{"formula": "Mn2Pt2Ni7", "sg": "C2/m", "xc": "r2SCAN", "computed band gap [eV]": 0.00}
{"formula": "Au1 Br1 I3 Sc1", "sg": "P1, no. 1", "xc": "r2SCAN", "computed band gap [eV]": 2.29}
{"formula": "lithium cyanide (LiCN)", "sg": "Cc, no. 9", "case": "at 0.5 GPa", "xc": "r2SCAN", "computed band gap [eV]": 5.33}
{"formula": "CsRbSn2O3", "sg": "R-3m", "case": "+1.2% shear strain between [1-100] and [0001]", "xc": "HSE06", "computed band gap [eV]": 1.83}
{"formula": "Mo1 S2 Se4 Ta2", "sg": "P3m1, no. 156", "xc": "HSE06+D3(BJ)", "computed band gap [eV]": 0.00}
{"formula": "Al2 Ba1 O6 Pb1", "sg": "R-3, no. 148", "xc": "N12", "computed band gap [eV]": 2.75}
{"formula": "Cu3 Fr1 S2", "sg": "P-3m1, no. 164", "xc": "WC", "computed band gap [eV]": 1.52}
{"formula": "ScAgO2", "sg": "P63/mmc", "case": "on the lattice of LuAgO2", "xc": "r²SCAN-L", "computed band gap [eV]": 2.34, "measured": "unstrained ScAgO2 (R-3m): optical gap = 3.8 eV (powder, diffuse reflectance)"}
{"formula": "Nb3 Ta4 W1", "sg": "P4/mmm, no. 123", "case": "-1.6% uniaxial strain along [100]", "xc": "r²SCAN-L", "computed band gap [eV]": 0.00}
{"formula": "C1 Ge4 Si1 Sn4", "sg": "P1, no. 1", "case": "-1% biaxial strain in the (001) plane", "xc": "PBEsol", "computed band gap [eV]": 0.00}
{"formula": "C28H22O2S4", "sg": "P21/c", "xc": "LMBJ", "computed band gap [eV]": 1.35}
{"formula": "S2 Se2 Te2 Zr3", "sg": "P1, no. 1", "case": "P1 order with 53% unlike pairs", "xc": "LDA", "remark": "doubtful: the gap is so narrow that the bands may be crossed or inverted", "computed band gap [eV]": 0.05}